{"formula": "Si3C", "sg": "P-4m2", "xc": "DFT-LDA", "remark": "without LO-TO splitting", "highest zone-center phonon frequency [cm-1]": 640}
{"formula": "N4WZn3", "sg": "Pm", "xc": "HSE06@PBE", "calculated band gap [eV]": 1.73, "measured": "N4WZn3 (Pmn21): band gap = 4.0 eV (powder, diffuse reflectance)"}
{"formula": "zinc-blende CdTe", "sg": "F-43m", "case": "ε_biax = +1% in the (110) plane", "xc": "GGA-PBE", "remark": "without LO-TO splitting", "highest zone-center phonon frequency [cm-1]": 132, "measured": "unstrained CdTe (F-43m): highest zone-centre phonon = 141 cm⁻¹ (Raman scattering)"}
{"formula": "ISbW", "sg": "P-6m2", "xc": "rev-vdW-DF2", "density [g/cm³]": 9.933, "mean distance to the nearest neighbour [Å]": 2.810, "lattice constant a [Å]": 3.370, "lattice constant c [Å]": 14.70, "mean distance from the Sb site to its 3 nearest neighbours [Å]": 2.797}